First-principles data

| Compound | Space group | Case | Functional | Remark | Result | measured |
|---|---|---|---|---|---|---|
| LuLiH4 | I41/a | - | PET-MAD-S 1.6 (machine-learned potential) | - | VRH shear modulus G 22.88 GPa; Hill-averaged Young's modulus 60.14 GPa; C11 81.77 GPa; C12 31.90 GPa; C13 35.82 GPa; C33 125.1 GPa | - |
| HgNaSe | C2/m | [001] axis strained uniaxially by +1% | B3PW91 | - | calculated bandgap 2.33 eV | - |
| In8Cu2AuCo | I4/mmm | - | DFT (PBEsol) | - | enthalpy of formation -0.07 eV per atom | - |
| BiAuSr | I41md | - | TM | doubtful: it includes the strain energy of another functional's geometry | structural energy difference relative to the P-6m2 form 37.17 meV/atom | - |
| Nb2W9 | C2/m | - | DFT (r2SCAN) | - | mean atomic volume 16.3 A^3/atom | - |
| TaV3Cu2 | Pm | - | DFT (PBEsol) | - | calculated bandgap 0.00 eV | - |
| Al2InAs3 | Imm2 | - | DFT-LDA | - | direction-averaged hole mass mh (harmonic mean) 0.180 m₀ | - |
| matlockite-type BaFI | P4/nmm | - | DFT (PBEsol) | - | static dielectric constant ε0 9.7 | static permittivity = 8.8 |